Zr2Cu2Zn (space group P4/mbm, #127) by r2SCAN meta-GGA -> atomic volume 16.9 A^3/atom
Ca2YMgO (space group P4/mmm, #123) by r2SCAN meta-GGA -> atomic volume 24.1 A^3/atom
raspite (lead tungsten oxide) by r2SCAN meta-GGA -> atomic volume 15.2 A^3/atom [measured: volume = 14.89 Å³/atom (diffraction)]
Nb2RuGa3 (space group P63/mmc) by r2SCAN meta-GGA -> atomic volume 15.2 A^3/atom
Mg2Rh2Al (space group P4/mbm) by r2SCAN meta-GGA -> atomic volume 16.4 A^3/atom
CrMnCo2 (space group I4/mmm) by r2SCAN meta-GGA -> atomic volume 12.0 A^3/atom
CaMgSi2 (space group Pnma) by r2SCAN meta-GGA -> atomic volume 21.2 A^3/atom
CeMo3(BO3)4 (space group R32, #155) by r2SCAN+U -> atomic volume 11.3 A^3/atom
Y2BiO5 (space group P2_1/c, #14) by r2SCAN meta-GGA -> atomic volume 13.7 A^3/atom
LaZrTaIr2 (space group I-4m2, #119) by r2SCAN meta-GGA -> atomic volume 21.9 A^3/atom
Sr2VMoO6 (space group Fmm2, #42) by r2SCAN+U -> atomic volume 12.2 A^3/atom
Ni3Zn (space group C2/m) by r2SCAN meta-GGA -> atomic volume 11.0 A^3/atom
Ba5Rh2Ag (space group I4/mcm, #140) by r2SCAN meta-GGA -> atomic volume 35.4 A^3/atom
Y2Ni4RhGe3 (space group P-4m2, #115) by r2SCAN meta-GGA -> atomic volume 15.7 A^3/atom
Y4RhGa (space group C2/c, #15) by r2SCAN meta-GGA -> atomic volume 26.4 A^3/atom
Cs2CrU2S6 (space group C2/m, #12) by r2SCAN+rVV10 -> atomic volume 29.6 A^3/atom